crystal  symmetry  system  theory  remark  largest local magnetic moment (spin contribution) [μ_B]  observed
hexagonal LaCeBr₆ (lanthanum cerium bromide)  P6̄  +3% uniaxial strain along [0001]  r2SCAN  -  0.963  -
MnCoCr4O8  F-43m  -  PBE+U  -  4.550  -
monoclinic TaVS₅ (tantalum vanadium sulfide)  Pm  at 1 GPa  PBEsol  doubtful  0.000  -
orthorhombic Pb₃CoTa₂O₉ (lead cobalt tantalum oxide)  Cmm2  -  PBE+U  -  2.680  -
MnSnO3  R3c  +2% biaxial strain in the (0001) plane, other dimensions held  PBEsol  doubtful: differences from other cells or methods may come from unequal k-meshes, smearings or other settings  3.954  -
orthorhombic RbSrFeO₃ (rubidium strontium iron oxide)  Cmce  -  r2SCAN  -  3.860  -
hexagonal LiCr₃Fe₃P₄ (lithium chromium iron phosphide)  P6̄m2  -  PBE  -  1.200  -
orthorhombic VNbO₄ (vanadium niobium oxide)  Pmma  spins alternating (010) planes  HSE06  -  1.562  -
rhombohedral Mn₃SO₆  R3  -  r2SCAN  -  4.530  -
monoclinic MnSnTa₂O₈ (manganese tin tantalum oxide)  C2/m  spins ferromagnetic  HSE06  -  4.561  -
rhombohedral MnGeO₃  R3c  -3.6% biaxial strain in the (0001) plane  LDA  -  4.640  unstrained MnGeO3 (orthorhombic, Pbca): ordered moment = 4.37 μB (for Mn, 1.1 K, Mn I site)
rhombohedral NdBa₂SbO₆  R3̄  -1.2% uniaxial strain along [0001]  r2SCAN+D3(BJ)  4f moments left out  0.000  -
MnNi4Zn3O8  C2/m  -  PBE+U  -  4.590  -
Ba2TiRuO6  P4/mmm  -1.5% biaxial strain in the (001) plane, other dimensions held  LDA  doubtful  0.000  -
Ni3SeO6  P21/c  -  PBE+U  -  1.780  -
tetragonal TiVO₄ (titanium vanadium oxide)  I4̄m2  -  LDA  -  1.036  -
rhombohedral MnInO₃ (manganese indium oxide)  R3  at 4 GPa  PBEsol  -  3.715  MnInO3 (hexagonal manganite, P63cm) at ambient pressure: ordered moment = 3.25 μB (for Mn, 1.5 K, neutron powder diffraction)
monoclinic MnV₂O₆ (manganese vanadium oxide)  C2/m  -  HSE06  -  4.470  -
tetragonal NaGdO₂ (sodium gadolinium oxide)  I4₁/amd  +3% biaxial strain in the (001) plane  PBEsol  -  6.896  -
rhombohedral Ca₃CrFeO₆ (calcium chromium iron oxide)  R3̄c  -  PBE+U  -  4.190  -
VO2(B)  C2/m  +2% biaxial strain in the (100) plane  HSE06  doubtful: the cells may be in different spin or electronic states, so their differences needn't come from the stated change  0.832  -
pyrophanite (MnTiO₃)  R3̄  -  PBE  not the ground state  4.452  ordered moment = 4.529 μB (for Mn, 5 K, neutron powder diffraction)
monoclinic MoSn₂Se₆ (molybdenum tin selenide)  C2/m  -  HSEsol  not the ground state  1.363  -
rhombohedral MnO (manganese oxide)  R3̄m  -3% biaxial strain in the (0001) plane  PBEsol+U  -  4.497  unstrained MnO (R-3m): ordered moment = 4.61 μB (for Mn, 2 K, neutron powder diffraction)